DFT results

compound	space group	system	functional	remark	result	measured
Zr3Ta3Al2C4	P3m1	neutral zirconium monovacancy (site 1 of 3), 36-atom simulation cell	r²SCAN	-	average outward displacement of the defect's nearest neighbors 0.114 Å; maximum atomic displacement in the host lattice 0.119 Å	-
Fe8N	-	thin film exposing the (101) face, thickness ~8 Å, Co replacing the outermost Fe atoms	PBEsol	-	density of electronic states g(E) within roughly 0.2 eV on either side of the Fermi level 0.987 states/eV per atom; DOS spin polarization near EF -28.13 %; largest on-site spin moment 2.900 μ_B	-
ordered PdAl0.875Ga0.125	Cmmm	middle pair	vdW-DF2	-	density of electronic states g(E) within roughly 0.4 eV on either side of the Fermi level 0.338 states/eV per atom	-
(100) Ag8Sn3 surface	C2/m	9.1 Å thin film	TASK	doubtful	density of electronic states g(E) within roughly 0.2 eV on either side of the Fermi level 0.314 states/eV per atom	-
MoAl2	Cmcm	(001) surface, 11.0 Å film	r²SCAN	-	workfunction 4.3 eV	-
ordered In0.5Ga0.5AlO3	C2/c	-	MACE-MPA-0+D3(BJ) (machine-learned potential)	-	K0 112 GPa	-
CaAuAl4Ge2	R-3m	neutral germanium monovacancy, 32-atom simulation cell	PBEsol	-	density of electronic states g(E) within roughly 0.4 eV on either side of the Fermi level 0.225 states/eV per atom	-
AgHg2InTe4	I-42m	substitutional aluminum on the mercury site, 1-in-8 replacement	r²SCAN	-	computed energy gap between occupied and unoccupied states 0.000 eV	-
SrCa2Ga2	P4/mbm	(100) surface, 12.3 Å film	PBEsol	-	workfunction 2.6 eV	-
SrI2	Pbca	-	HSE06	-	unit cell dimension a 8.003 Å; cell length b 15.60 Å; length of lattice vector c 8.267 Å	a = 7.896, b = 15.268, c = 8.251 Å (diffraction, on the paper's own axes)
LaNiAuSn2	Cmme	substitutional antimony on the tin site (5-fold site), 1-in-12 replacement	PBEsol	-	density of electronic states g(E) within roughly 0.4 eV on either side of the Fermi level 0.411 states/eV per atom	-
Ag2VAsO6	P-1	substitutional phosphorus on the arsenic site, 1-in-4 replacement	GAM	doubtful: it includes the strain energy of another functional's geometry	substitution energy E_sub -3.5 eV	-
α-AgAlO2	-	substitutional nickel on the aluminum site, 1-in-7 replacement	WC	-	net spin magnetic moment per cell 1 μ_B; largest on-site spin moment 0.775 μ_B	-
(11-20) ordered KPbAs0.5Sb0.5 surface	P3m1	4.4 Å thin film	PBEsol	-	E_vac − E_CBM 2.0 eV	-
(11-20) Hf3Co2NiSi3 surface	P3m1	7.9 Å thin film	HSE06	-	computed Eg 0.0 eV	-
RbIn4I5	-	thin film exposing the (100) face, slab thickness ca. 11 Å, Miller indices {310} in the underlying cubic lattice, Tl substitution at the outermost In positions	HSEsol	-	computed Eg 2.4 eV	-